Simulation summary

BaHfSn2O6 (space group P4mm) was studied in OFR2, where its atomic volume equals 14.0 Å^3/atom.
Within DFT-PBEsol, Ca$_2$Cs$_2$PAs (space group P4mm, no. 99) is found to have a formation energy from the elements of -0.85 eV/atom.
Within MEAM (force field), L10 iron platinum (space group P4/mmm, no. 123) is found to have an atomic volume of 13.3 Å^3/atom. Experimentally, it has a volume of 13.80 Å³/atom (diffraction).
Within rVV10, carbon diselenide (CSe$_2$) (space group Pa$\bar{3}$, no. 205) is found to have a relative energy vs. the Pnma polymorph of 6.23 meV/atom.
Mg$_4$Te$_3$S (space group Amm2, no. 38) was studied in OFR2, where its atomic volume equals 31.0 Å^3/atom.
Mo4AuGeC2 (space group P-6m2) (-2.4% uniaxial strain along [11-20], other dimensions held) was studied in DFT-PBEsol, where its electronic density of states near the Fermi level (within about 0.2 eV) equals 0.582 states/eV per atom, its strain energy equals 9.021 meV/atom and its longitudinal stress in uniaxial tension (+) or compression (−) equals -9.158 GPa.
Within DFT-r2SCAN, CdSrSSe (space group R3m, no. 160) is found to have an elastic constant C$_{13}$ of 40.81 GPa, an elastic constant C$_{33}$ of 90.58 GPa, an elastic constant C$_{44}$ of 23.47 GPa, a VRH Poisson's ratio of 0.341, a polycrystalline longitudinal sound velocity of 4.129 km s⁻¹ and a transverse sound velocity v$_t$ of the polycrystalline aggregate of 2.028 km s⁻¹.
Within DFT-r2SCAN, Pb2S3 (space group P21/c) (remark: doubtful: the gap is so narrow that the bands may be crossed or inverted) is found to have a calculated min. direct gap of 0.292 eV.
Pb2SeTe (space group Pmn21) was studied in vdW-DF3-opt1, where its atomic volume equals 31.5 Å^3/atom.
Co$_7$W (space group Fm$\bar{3}$m, no. 225) was studied in DFT (LDA) (remark: without LO-TO splitting), where its highest optical phonon frequency at Γ equals 303 cm-1.
GaNiPt$_4$ (space group Cmmm, no. 65) (spins antiparallel between neighbouring (001) planes) was studied in DFT-r2SCAN, where its magnetic moment per atom equals 0.00 μB per atom.
Ni$_3$Pt$_2$Pd$_3$ (space group R3m, no. 160) (pressurized to 8 GPa) was studied in EAM (force field), where its atomic volume equals 12.9 Å^3/atom.